First-principles data

CrO(OH) in Pmn21 | r²SCAN+rVV10 | ρ_calc 4.57 g cm⁻³ | energy above the convex hull of competing phases -27 meV/atom | cohesive energy of the solid 4.93 eV atom⁻¹; vs experiment: CrO(OH) (bracewellite, Pnma): density = 4.47 g/cm³ (single crystal)
tantalum cobalt carbide (TaCoC) in Pnma | r2SCAN | E_f -0.16 eV atom⁻¹
copper gallium telluride (Cu₂GaTe₃) in Imm2 | r²SCAN+rVV10 | bulk modulus B 60 GPa
beta-pearl ash in C2/c | PBE | ρ_calc 2.31 g cm⁻³ | energy above the convex hull of competing phases -346 meV/atom | cohesive energy of the solid 4.94 eV atom⁻¹; vs experiment: K2CO3 (P21/c): density = 2.43 g/cm³ (298 K)
yttrium bismuth telluride (YBiTe₃) in R3m | rev-vdW-DF2 | ρ_calc 6.61 g cm⁻³ | energy above the convex hull of competing phases 17 meV/atom; vs experiment: YBiTe3 (Bi2Te2S type, R-3m): density = 6.78 g/cm³ (directly measured density)
praseodymium ruthenium phosphide (PrRu₂P₂) in I4/mmm | r2SCAN | ρ_calc 7.79 g cm⁻³ | energy above the convex hull of competing phases -62 meV/atom | density of states at the Fermi level 0.39 per eV per atom
SrBiO₂Br in C2/m | PBE | net magnetization 0.00 μB/atom
OsBe3 in Pmmn, no spin | PBE | mean atomic volume 9.4 A^3/atom
MgMoO4 in F-43m | r2SCAN | ρ_calc 1.97 g cm⁻³ | energy above the convex hull of competing phases 69 meV/atom | cohesive energy of the solid 5.54 eV atom⁻¹
NbSe2Br2 in P-1 | r²SCAN+D4 | ρ_calc 5.14 g cm⁻³ | energy above the convex hull of competing phases -15 meV/atom
Mn₂Rh₄Se₃S₅ in Pm | r2SCAN | E_f -0.68 eV atom⁻¹
copper(II) hexafluorozirconate (CuZrF₆) in P-1 | r2SCAN | E_f -3.17 eV atom⁻¹
NaMn2F6 in P21/c | r2SCAN | net magnetization 1.00 μB/atom
half-Heusler TaCoSb | r2SCAN | calculated energy band gap 0.00 eV
intermetallic TbCoGa in Pnma | PBE (remark: 4f moments left out) | net magnetization 0.00 μB/atom
BiRhS in P213 | r²SCAN+D4 | ρ_calc 9.78 g cm⁻³ | energy above the convex hull of competing phases -75 meV/atom; vs experiment: density = 9.88 g/cm³ (pyrite-type derivative, 298 K, X-ray density)
holmium nickel selenide (HoNiSe) in P6₃/mmc | r2SCAN | mean atomic volume 17.7 A^3/atom
defect chalcopyrite cadmium aluminum sulfide | HSEsol | calculated minimum vertical gap between the valence and conduction bands 3.98 eV | ρ_calc 3.14 g cm⁻³ | energy above the convex hull of competing phases 22 meV/atom; vs experiment: optical gap = 3.94 eV (assuming a direct transition, at 85 K, from optical transmittance and reflectance, on a single crystal), density = 3.06 g/cm³ (thiogallate)
AgAl(SO₄)₂ in C2/m | r2SCAN | mean atomic volume 12.1 A^3/atom
ZnGe₃As₂ in I-4m2 | rev-vdW-DF2 | mean atomic volume 23.3 A^3/atom
Ba3FeO4 in R-3c | r²SCAN+U | E_f -2.57 eV atom⁻¹
ordered PBr₃.₅Cl₅.₅ in P1 | r²SCAN+D4 | mean atomic volume 32.7 A^3/atom
Mg₅Ir₂O₅(BO₃)₂ in C2/m | HSE06 | calculated energy band gap 1.93 eV
potassium copper tantalum sulfide (KCu₂TaS₄) in Ama2 | HSE06 | calculated minimum vertical gap between the valence and conduction bands 3.07 eV